{"compound": "Sr₂Au₃Ga", "space_group": "Pmm2", "method": "PBEsol", "remark": "without LO-TO splitting", "highest-frequency Γ mode without LO–TO splitting [cm-1]": 194}
{"compound": "LaNi₄Si", "space_group": "Cmmm", "method": "BEEF-vdW", "calculated band gap [eV]": 0.00}
{"compound": "TiRu", "space_group": "P4/mmm", "method": "SOGGA", "V/N [A^3/atom]": 14.0, "experiment": "TiRu (Pm-3m): volume = 14.47 Å³/atom (diffraction)"}
{"compound": "ScLiZnAl", "space_group": "F4̄3m", "method": "PBEsol", "V/N [A^3/atom]": 15.7}
{"compound": "Ta₂Ti₃VC₃", "space_group": "P3m1", "method": "BEEF-vdW", "V/N [A^3/atom]": 13.1}
{"compound": "HfGeO₄", "space_group": "I4₁/amd", "method": "PET-OMAD-S (machine-learned potential)", "remark": "without LO-TO splitting", "highest-frequency Γ mode without LO–TO splitting [cm-1]": 889}
{"compound": "SrPdCuGe2", "space_group": "I-4m2", "method": "PET-OMAD-S (machine-learned potential)", "G_Hill [GPa]": 36.52, "Hill-averaged Young's modulus [GPa]": 95.10, "second-order elastic constant C11 [GPa]": 140.2, "second-order elastic constant C12 [GPa]": 32.59, "second-order elastic constant C13 [GPa]": 62.51, "second-order elastic constant C33 [GPa]": 126.9}
{"compound": "CaLaZn", "space_group": "Cm", "method": "r²SCAN", "unit cell dimension a [Å]": 5.178, "unit cell dimension b [Å]": 5.177, "c lattice constant [Å]": 7.332, "volumetric mass density [g/cm^3]": 4.413, "⟨dNN⟩ [Å]": 3.169, "average distance from La to its 4 nearest neighbors [Å]": 3.184}
{"compound": "Co₄FeNi₃", "space_group": "Im3̄m", "method": "PBEsol+DMFT", "maximum dynamically screened moment of a d shell in the paramagnetic state [μB]": 2.326, "max. instantaneous d moment [μB]": 2.629}
{"compound": "NbMo₂Pt", "space_group": "P4/mmm", "method": "PBEsol+SOC", "N(E) within ~0.2 eV of EF [states/eV per atom]": 1.030, "⟨vF⟩ [10⁵ m/s]": 4.779}
{"compound": "ordered HgSe₀.₅Te₀.₅", "space_group": "Pmmn", "method": "HSE06", "calculated band gap [eV]": 0.00}
{"compound": "Zn₂Al₂S₂Se₃", "space_group": "P3̄m1", "method": "rVV10", "lowest optical-branch frequency at the BZ center (negative for an imaginary mode) [cm-1]": -72.24}
{"compound": "Zn2SeTe", "space_group": "P3m1", "method": "MACE-MPA-0 (machine-learned potential)", "V/N [A^3/atom]": 26.8}
{"compound": "FeCoTe₂", "space_group": "P3̄m1", "method": "HSE06", "calculated band gap [eV]": 0.00}
{"compound": "AuCu", "space_group": "Pmmn", "method": "LDA", "V/N [A^3/atom]": 13.8, "experiment": "AuCu (P4/mmm): volume = 14.39 Å³/atom (diffraction)"}
{"compound": "ordered Mg₀.₂₅Cd₀.₇₅S", "space_group": "R3m", "method": "PET-OMAD-S (machine-learned potential)", "V/N [A^3/atom]": 24.2}
{"compound": "CsYS₂O₈", "space_group": "P3̄m1", "system": "with the lattice vectors of CsScS₂O₈", "method": "HSE06", "calculated band gap [eV]": 7.05}
{"compound": "ordered Mg₀.₄Cd₀.₄Hg₀.₂Te", "space_group": "R3m", "method": "r²SCAN", "electron band mass [m_e]": 0.10}
{"compound": "Y2HfO3", "space_group": "I4/mmm", "method": "HSE06", "calculated band gap [eV]": 0.00}
{"compound": "Y3PtAl3Si2", "space_group": "P-62m", "method": "SG4", "V/N [A^3/atom]": 18.9}
{"compound": "BeCd₃Te₄", "space_group": "Cm", "method": "WC", "calculated band gap [eV]": 0.89}
{"compound": "ZnHg₂SeTe₂", "space_group": "P3m1", "method": "r²SCAN", "formation energy from the elements [eV/atom]": -0.32}
{"compound": "Zr₂PdAl₃", "space_group": "R3̄m", "system": "[11̄00] axis strained uniaxially by +1.5%", "method": "optB88-vdW", "N(E) within ~0.2 eV of EF [states/eV per atom]": 1.038, "energy difference ΔE with respect to the unstrained lattice [meV atom⁻¹]": 2.146, "axial stress under uniaxial loading (tensile positive) [GPa]": 2.588}
{"compound": "ordered Lu₂Te₁.₅S₁.₅", "space_group": "Pm", "method": "PET-MAD-S 1.6 (machine-learned potential)", "G_Hill [GPa]": 15.25, "Hill-averaged Young's modulus [GPa]": 39.92, "highest Γ-point phonon frequency of the simulation cell [cm-1]": 292.4, "Poisson's ratio (Hill)": 0.309, "longitudinal sound velocity vl (polycrystalline) [km/s]": 2.841, "speed of sound (shear waves, polycrystal) [km/s]": 1.494}